First-principles data

O3-lithium cobalt oxide; MACE-MPA-0 (machine-learned potential); volume: 8.5 Å^3/atom; vs experiment: volume 8.06 Å³/atom (diffraction)
IrPt3GeSi3 (space group R3, #146), at 4.5 GPa; PET-MAD-S 1.6 (machine-learned potential); volume: 14.5 Å^3/atom
TiNbSi2 (space group Immm, #71), -0.5% biaxial strain in the (001) plane; PBE; volume: 15.3 Å^3/atom
calcium-ferrite-type CaCo2O4, -0.5% uniaxial strain along [100]; PET-OMat-S (machine-learned potential); volume: 9.6 Å^3/atom